First-principles data

| crystal | space group | system | functional | computed smallest direct gap [eV] | observed |
|---|---|---|---|---|---|
| rock-salt CaSe | Fm-3m | at 2 GPa | GW (G₀W₀@PBE) | 4.565 | CaSe (Fm-3m) at ambient pressure: smallest direct gap = 4.9 eV (at an unstated temperature) |
| hexagonal Li₃Sb | P6₃/mmc | - | HSE06@PBE | 2.457 | Li3Sb (Fm-3m): smallest direct gap = 3.1 eV (film, optical) |
| MgZnSe2 | P3m1 | -1% biaxial strain in the (0001) plane | HSE06@PBE | 2.679 | - |
| rock-salt SrO | Fm-3m | -3% biaxial strain in the (001) plane | GW (G₀W₀@PBE) | 4.826 | unstrained SrO (NaCl structure, Fm-3m): smallest direct gap = 5.79 eV (2 K, at X) |
| rock-salt SrSe | Fm-3m | +3% biaxial strain in the (001) plane, other dimensions held | r2SCAN meta-GGA | 3.319 | unstrained SrSe (Fm-3m): smallest direct gap = 4.47 eV (single crystal, optical spectra) |
| rock-salt BaS | Fm-3m | +0.5% biaxial strain in the (001) plane | r2SCAN+D3(BJ) | 2.634 | unstrained BaS (NaCl structure, Fm-3m): smallest direct gap = 3.94 eV (2 K, at X) |
| zinc-blende GaP | - | -0.75% biaxial strain in the (001) plane | PBEsol0 | 3.533 | unstrained GaP (F-43m): smallest direct gap = 2.88 eV |
| MgO | Fm-3m | - | HSE06 hybrid DFT | 6.429 | band gap = 7.83 eV |
| copper niobium selenide Cu₃NbSe₄ | P-43m | on the lattice of Cu3NbS4 | HSE06 hybrid DFT | 2.554 | unstrained Cu3NbSe4 (P-43m): smallest direct gap = 2.45 eV (powder, optical absorption) |
| CdCl2-type CdBr₂ | - | at 4 GPa | HSE06@PBE | 4.051 | CdBr2 (R-3m) at ambient pressure: band gap = 4.5 eV |
| TlI | Fm-3m | - | DFT (PBEsol) | 1.756 | TlI (Cmcm): band gap = 2.8 eV |
| α-quartz BeF₂ | P3₁21 | - | GW (G₀W₀@PBE) | 13.14 | - |
| LiZnP | F-43m | -1.5% uniaxial strain along [001] | DFT (PBEsol) | 1.587 | - |
| wurtzite BAs | - | - | DFT (PBE) | 2.169 | BAs (F-43m): smallest direct gap = 4.12 eV (298 K, ellipsometry) |
| zinc-blende BeSe | - | - | HSEsol | 5.458 | smallest direct gap = 5.5 eV (zincblende, direct gap at zone centre) |
| hexagonal Na₃Sb | - | - | HSE06@PBE | 1.043 | band gap = 1.1 eV (α) |